## w-BN (space group P63mc), +1.5% uniaxial strain along [0001], other dimensions held
HSE06@PBE results
computed direct band gap: 9.785 eV
lab value: BN (hexagonal (h-BN), P63/mmc): smallest direct gap 6.4 eV (film, 300 K, photocurrent spectroscopy)

## orthorhombic KAsO$_2$ (space group Pbcm)
SCAN results
computed direct band gap: 4.095 eV

## tetragonal Pb$_2$SnTiO$_6$ (space group I4/m)
r²SCAN results
computed direct band gap: 2.809 eV

## orthorhombic InGaP$_2$ (space group Pmn2$_1$), -1.5% biaxial strain in the (001) plane
HSE06@PBE results
computed direct band gap: 1.601 eV
lab value: unstrained InGaP2 (alloy, F-43m): band gap 1.9 eV (295 K)